Calculated properties

We ran GW (G₀W₀@LDA) on NaCl-type strontium sulphide (+3.6% biaxial (001) strain at constant perpendicular cell length) and found that its theoretical direct band gap is 4.680 eV. In experiments on unstrained SrS (NaCl type, Fm-3m), the smallest direct gap is 4.83 eV (single crystal, 2 K, direct gap at X point). When AlB2-type YB2 (P6/mmm) (at 12 GPa) is calculated with DFT (PBEsol), the dilatation ΔV/V is -5.990 %. When B2 MgPd is calculated with DFT (r2SCAN), the mean atomic volume is 15.7 A^3/atom. As measured, it has a volume of 15.78 Å³/atom (diffraction). When AlB2-type niobium diboride is calculated with PET-MAD-S 1.6 (machine-learned potential), the mean atomic volume is 9.3 A^3/atom. When Na2Te (sodium telluride) (No. 225) is calculated with DFT (PBE), the mh* (harmonic average over directions) is 0.648 m_0. We ran DFT (PBEsol) on Li2F (No. 164) and found that its mean atomic volume is 11.9 A^3/atom. When LaSnPb2 (No. 123) is calculated with DFT (PBEsol), the polycrystalline shear wave velocity is 1.647 km s⁻¹ and the θD^el is 179.8 K. When PtAuCu6 (No. 225) is calculated with DFT (PBEsol), the speed of sound (longitudinal, polycrystalline) is 4.668 km s⁻¹, the polycrystalline shear wave velocity is 2.344 km s⁻¹ and the θD^el is 336.7 K. We ran PBE0 on LiZnPS4 (lithium zinc thiophosphate) (No. 82) and found that its theoretical bandgap energy is 4.58 eV. As measured, it has a band gap of 3.38 eV (powder, optical gap). When half-Heusler TiPdGe is calculated with DFT (LDA) (remark: without LO-TO splitting), the highest Γ-point phonon frequency is 260 cm-1. When sudburyite (palladium antimonide) (No. 194) ((0001) in-plane biaxial strain of +2%) is calculated with DFT (LDA), the mean density of states in a window of roughly ±0.2 eV centred on EF is 0.496 states/eV per atom, the mean Fermi speed is 7.576 10⁵ m/s, the strain energy per atom is 8.332 meV/atom and the mean in-plane stress (negative in compression) is 3.084 GPa. We ran DFT (r2SCAN) on NbTaW2 (Cmm2) and found that its bulk modulus is 246 GPa.